Computed values

Q: What does vdW-DF2 give for C₁₀H₄Cl₂N₄S₄ (P2₁/c) (remark: doubtful: it includes the strain energy of another functional's geometry)?
A: The formation energy is 0.02 eV/atom.

Task: estimate the revTPSS result for Cd3AsCl3 (Pm).
Answer: theoretical smallest direct gap 1.025 eV

Task: estimate the r2SCAN result for Ta₃NbCo₈Ga₄ (Pm3̄m) (spins alternating (110) planes).
Answer: largest spin moment on one atom 1.059 μB

Q: What does LDA give for MgZnSi₂O₆ (P3m1) (remark: doubtful: it includes the strain energy of another functional's geometry)?
A: The formation energy is -2.33 eV/atom.

Q: What does HSE06 give for Lu₃O (P6₃22)?
A: The theoretical band gap is 0.00 eV.

Q: What does LDA give for Hg₂ZnSb₂ (P3m1) (-0.5% biaxial strain in the (0001) plane)?
A: The density of states within about 0.2 eV of the Fermi level is 0.441 states/eV per atom.

Task: estimate the HSE06 result for Sc4RuAu2Ga (R-3m).
Answer: lowest optical phonon at the zone centre (negative if imaginary) 48.40 cm⁻¹

Q: What does HSE06 give for Mg₃Cu₂Zn₂P₄ (P3̄m1) (-2.4% uniaxial strain along [11-20], other dimensions held)?
A: The theoretical band gap is 0.00 eV.

Q: What does r2SCAN give for TiAgGa (P63/mmc) (+0.5% biaxial strain in the (0001) plane)?
A: The strain normal to the (0001) plane is -0.366 %.

Q: What does DD-r2SCANH give for IBr3 (P-1) (at 3 GPa)?
A: The theoretical smallest direct gap is 1.872 eV.

Q: What does GAM give for La₄AsS₇ (P4̄m2) (remark: doubtful: it includes the strain energy of another functional's geometry)?
A: The formation energy is -1.36 eV/atom.

Q: What does HSE06+D3 give for C₅H₄As₂O₃Se₂ (P1̄) (at 2 GPa) (remark: doubtful)?
A: The hole mass (harmonic mean over directions) is 1.799 m_e.

Q: What does r2SCAN give for Sc2GeSe4 (Fd-3m)?
A: The hole mass (harmonic mean over directions) is 0.394 m_e, the shear modulus (Hill average) is 9.24 GPa, the Young's modulus (Hill average) is 26.25 GPa, the elastic constant C11 is 69.49 GPa and the elastic constant C12 is 48.52 GPa.

Q: What does r2SCAN give for PuIn₂ (P6/mmm) (remark: not the ground state; doubtful: it relaxed to a cell whose proportions differ from the given one's by over 8%; without LO-TO splitting)?
A: The highest zone-center phonon is 161 cm-1.

Q: What does Tersoff (force field) give for ordered Si₀.₂Ge₀.₈ (R3̄m) (-1% biaxial strain in the (11-20) plane)?
A: The volume is 21.7 Å³/atom.

Task: estimate the HSE06 result for SrTa₄O₁₁ (P6₃22) (+2% uniaxial strain along [1-100], other dimensions held).
Answer: theoretical smallest direct gap 5.146 eV

Q: What does r2SCAN give for InHgGaF₆ (P312)?
A: The volume is 16.9 Å³/atom.

Q: What does PBEsol give for epsilon-Cu3Sn (Pmmn) (+2.4% uniaxial strain along [010])?
A: The density of states within about 0.2 eV of the Fermi level is 0.262 states/eV per atom, the energy relative to the unstrained cell is 2.188 meV/atom and the uniaxial stress, positive in tension is 2.256 GPa.

Q: What does HSE06 give for orthorhombic ZnSiN₂ (+3% shear strain between [001] and [100])?
A: The theoretical smallest direct gap is 5.156 eV, the hole mass (harmonic mean over directions) is 1.125 m_e, the energy relative to the unstrained cell is 2.965 meV/atom and the shear stress is 3.075 GPa.

Q: What does PET-OMAD-S+D3(BJ) (machine-learned potential) give for KNbO3 (P4mm)?
A: The volume is 12.6 Å³/atom.
Experiment gives it a volume of 12.98 Å³/atom (diffraction).

Q: What does rMS-RPBEl give for Au₂HgSiSe₃Te (Cm)?
A: The theoretical band gap is 0.00 eV.

Task: estimate the MACE-MPA-0+D3(BJ) (machine-learned potential) result for La2Ti2O5Se2 (I4/mmm).
Answer: bulk modulus 118 GPa

Task: estimate the r2SCAN result for FeAu (Pm3̄m) (remark: not the ground state).
Answer: volume 15.3 Å³/atom

Task: estimate the DD-r2SCANH result for Ni₂GeO₄ (Fd3̄m) (at 7.5 GPa).
Answer: largest spin moment on one atom 1.710 μB and median energy of the optical transitions 10.62 eV
As measured, Ni2GeO4 (spinel, Fd-3m) at ambient pressure has an ordered moment of 2.2 μB (for Ni, neutron diffraction).

Task: estimate the PBEsol result for Ni5Co2Sn (I4/mmm) (at 5 GPa).
Answer: magnetic moment 0.62 μB/atom

Task: estimate the PBE0 result for AlGa₃Te₃Se (Cm) (-1% biaxial strain in the (001) plane).
Answer: theoretical smallest direct gap 2.354 eV

Task: estimate the SevenNet-l3i5 (machine-learned potential) result for PbGe₂Br₆ (C2/m).
Answer: formation energy -0.75 eV/atom

Q: What does HSE06 give for HfIrCu (Cmcm)?
A: The volume is 16.2 Å³/atom.

Q: What does r2SCAN give for Ru2VO6 (P42/mnm) (on the lattice of Ta2VO6)?
A: The elastic constant C33 is 207.5 GPa, the elastic constant C44 is 96.02 GPa, the Poisson's ratio (Hill average) is 0.211, the longitudinal speed of sound in a polycrystal is 6.462 km/s, the transverse speed of sound in a polycrystal is 3.909 km/s and the elastic Debye temperature is 569.4 K.

Q: What does HSE06 give for Y₄FeRuCo₂ (Pm) (remark: doubtful: the cells may be in different spin or electronic states, so their differences needn't come from the stated change)?
A: The magnetic moment is 0.56 μB/atom.

Q: What does SevenNet-l3i5 (machine-learned potential) give for CdCu₃O₄ (Pm3̄n)?
A: The formation energy is -0.65 eV/atom.

Task: estimate the PET-MAD-S 1.6 (machine-learned potential) result for TaW₃Cu₂ (Cmmm) (+3% uniaxial strain along [010]).
Answer: energy relative to the unstrained cell 10.20 meV/atom and uniaxial stress, positive in tension 7.391 GPa